Simulation summary

SevenNet-0 (machine-learned potential) run on Ti₄Mn₃Fe (I4/mmm), uniaxially strained by -0.8% along [001] finished: energy relative to the unstrained structure = 0.730 meV/atom, uniaxial stress σ (positive in tension) = -2.185 GPa
HSE06 run on MgZn₆S₇ (R3m) finished: energy at which optical absorption first reaches 10 per micrometre = 4.626 eV, reflectance R at λ = 589 nm = 15.67 %, refractive index at 589 nm = 2.310, extinction coefficient κ (λ = 589 nm) = 0.000, refractive index at 193 nm = 3.164, extinction coefficient κ (λ = 193 nm) = 0.855
r2SCAN run on Zr2NiSi (Amm2) finished: calculated density = 6.413 g/cm^3, average nearest-neighbour interatomic distance = 2.555 Å
TM run on MgCu₂GeTe₄ (Pmm2) finished: DOS near EF (about ±0.4 eV) = 0.232 states/eV per atom
GLLB-SC run on NaAgI₆ (P1̄), +1.5% equibiaxial strain in (001) finished: calculated smallest direct gap = 0.812 eV
rMS-RPBEl run on TaNbCo₃Ni₃ (Amm2) finished: DOS near EF (about ±0.2 eV) = 0.620 states/eV per atom, spin polarization around the Fermi energy = -27.96 %, maximum site-projected spin moment = 0.631 μB
mBEEF run on Cu2GaAlO2Se2 (C2) finished: DOS near EF (about ±0.2 eV) = 0.025 states/eV per atom
r2SCAN run on Cu2Cr3VS8 (R-3m) finished: calculated density = 4.107 g/cm^3, average nearest-neighbour interatomic distance = 2.291 Å, unit-cell edge length a = 6.998 Å, c = 16.89 Å, mean bond length between the V site and its 6 nearest neighbours = 2.388 Å
PBEsol run on MnPtZn₂ (P4/mmm), 2.5 GPa finished: net magnetization = 0.85 μ_B/atom
HSE06 run on Fe5CoRh2 (I4/mmm), -2.25% biaxial strain in the (001) plane finished: net magnetization = 2.40 μ_B/atom
LDA run on Ca₂MnI₆ (P3̄1m), 1 GPa finished: mean atomic volume = 33.4 Å³ per atom
PBEsol run on Zr2VAu (P4/mmm) (remark: without LO-TO splitting) finished: ω_max(Γ) = 224 1/cm
r²SCAN+SOC run on Zr₂Nb₂Ge₃ (C2/m), +0.75% equibiaxial strain in (001) finished: DOS near EF (about ±0.2 eV) = 0.409 states/eV per atom
vdW-DF-cx run on MgIrAgIn (P-42m) finished: calculated energy band gap = 0.00 eV
HSE06 run on PbMgSeTe (P4mm) finished: calculated energy band gap = 0.00 eV
PBEsol run on Li₂MnCl₄ (I4̄2m) finished: unit-cell edge length a = 5.536 Å, c = 10.67 Å, calculated density = 2.139 g/cm^3, average nearest-neighbour interatomic distance = 2.339 Å, min. Li–1NN distance = 2.363 Å, longest Li–X distance (X = first-shell neighbor) = 2.363 Å
HSE06 run on Hf₄Pd₅In (P4/mmm) finished: mean atomic volume = 18.3 Å³ per atom
PET-OMat-S (machine-learned potential) run on Ag₂CdSiTe₄ (Aem2) finished: transverse elastic wave velocity in the polycrystal = 1.463 km/s, θD from elastic constants = 153.0 K
PET-OMAD-S (machine-learned potential) run on ordered Zr₀.₇₅Ti₀.₂₅O₂ (P4̄3m), 5 GPa finished: mean atomic volume = 10.5 Å³ per atom
PET-OMat-S (machine-learned potential) run on RuNi₃ (Pm3̄m) (remark: without LO-TO splitting) finished: ω_max(Γ) = 247 1/cm
PBEsol run on Ta₆Bi₂P (P6̄2m) finished: formation enthalpy = 0.01 eV per atom
Stillinger-Weber (force field) run on Hg4ZnSeTe4 (I-4m2), -2% biaxial strain in the (001) plane finished: energy relative to the unstrained structure = 4.473 meV/atom, average of the two in-plane principal stresses (tension taken as positive) = -1.125 GPa
PBEsol+D3(BJ) run on XeF₄ (I4/m), 4 GPa finished: lowest q = 0 optical phonon frequency ν_opt (minus sign if imaginary) = 176.4 1/cm
N12 run on URhGa (P6̄2m) finished: formation enthalpy = -0.65 eV per atom
MS1 run on B2 IrAl (Pm3̄m), uniaxially strained by +2% along [110] finished: DOS near EF (about ±0.2 eV) = 0.339 states/eV per atom, mean Fermi velocity ⟨vF⟩ = 3.854 10⁵ m/s, energy relative to the unstrained structure = 5.893 meV/atom, uniaxial stress σ (positive in tension) = 6.833 GPa
MACE-MPA-0 (machine-learned potential) run on Ru2Ni4CoCu (C222) finished: Voigt–Reuss–Hill shear modulus = 102.9 GPa, VRH Young's modulus = 266.5 GPa, polycrystalline Poisson's ratio ν (Hill average) = 0.295, isotropic aggregate VP = 6.027 km/s, transverse elastic wave velocity in the polycrystal = 3.247 km/s, θD from elastic constants = 472.7 K
SCAN run on PdPtGe (P63mc), -1.2% biaxial strain in the (0001) plane finished: calculated energy band gap = 0.00 eV
PET-MAD-S 1.6+D3(BJ) (machine-learned potential) run on KRb₃Li₄Te₄ (I4mm), -0.5% equibiaxial strain in (001) finished: mean atomic volume = 30.5 Å³ per atom
SevenNet-l3i5 (machine-learned potential) run on Rh2Ni7 (Fmmm) finished: mean atomic volume = 11.7 Å³ per atom
LDA run on Mn3FePt4 (P4/mmm) (remark: not the ground state; doubtful: the cell isn't fully relaxed) finished: DOS near EF (about ±0.2 eV) = 1.336 states/eV per atom, spin polarization around the Fermi energy = 41.52 %, maximum site-projected spin moment = 2.583 μB
mBEEF run on La₃GeN₂ (I4/mmm) finished: mean atomic volume = 23.6 Å³ per atom
PBEsol run on zinc-blende ZnSe (F4̄3m) (remark: without LO-TO splitting) finished: ω_max(Γ) = 210 1/cm; vs experimental value: highest zone-centre phonon 207 cm⁻¹ (zincblende, Raman scattering)